Crystal & Space group & System & measured & Method & Remark & Result \\
\hline
HP3-SiS$_2$ & - & - & - & optB88-vdW & - & total energy with respect to the Ibam structure -8.26 meV atom⁻¹ \\
Mn$_7$Lu$_4$Ge$_6$ & Im$\bar{3}$m, cubic & - & - & DFT-PBE & - & max. atomic spin moment m$_s$ 3.320 μB \\
CoRu$_2$Mo & P$\bar{6}$m2, hexagonal & - & - & MACE-MPA-0 (machine-learned potential) & - & ΔH$_f$ 0.1 eV per atom \\
antiperovskite AlLa$_3$C & - & - & - & PET-MAD-S 1.6 (machine-learned potential) & - & longitudinal wave speed c$_L$ in a polycrystal 4.727 km/s; transverse elastic wave velocity in the polycrystal 2.780 km/s; Debye temperature from elastic constants 303.1 K \\
Sb$_2$TaNbTe$_8$ & - & nanosheet & - & DFT-PBEsol & - & N(E) within ~0.2 eV of E$_F$ 0.588 states/eV per atom \\
TaP & P$\bar{6}$m2, hexagonal & in the unit cell of MoP & unstrained TaP (I41md): highest zone-centre phonon 411 cm⁻¹ (single crystal, Raman at room temperature) & DFT-PBEsol & without LO-TO splitting & highest Γ-point phonon frequency 429 cm^-1 \\
CuAu-type GaInP$_2$ & - & - & Ga0.5In0.5P (alloy, F-43m): band gap 1.9 eV (298 K, direct, random alloy (disordered Ga/In)) & rev-vdW-DF2 & - & calculated energy gap 0.6 eV \\
defect chalcopyrite Al$_2$CdS$_4$ & I$\bar{4}$, tetragonal & +1% (110) biaxial strain & - & PET-MAD-S 1.6+D3(BJ) (machine-learned potential) & - & E$_{strain}$ 1.251 meV atom⁻¹; avg. in-plane stress (+ = tension) 0.893 GPa \\
InN & P-6m2 & started as WC type & - & DFT (LDA) & - & N(E) within ~0.2 eV of E$_F$ 0.162 states/eV per atom; average v$_F$ 4.123 10⁵ m/s; total energy per atom referenced to the wurtzite (B4) structure 556.1 meV atom⁻¹ \\
Sn$_4$S$_3$Se$_5$ & Cm, monoclinic & - & - & DFT (LDA) & - & ΔH$_f$ -0.4 eV per atom \\
TiSiC$_2$ & R3m, rhombohedral & - & - & SevenNet-l3i5 (machine-learned potential) & - & bulk modulus B$_0$ 159 GPa \\
WTaN$_2$ & Pmm2, orthorhombic & +1% (010) biaxial strain & - & PET-OMat-S (machine-learned potential) & - & cell volume per atom 11 Å^3/atom \\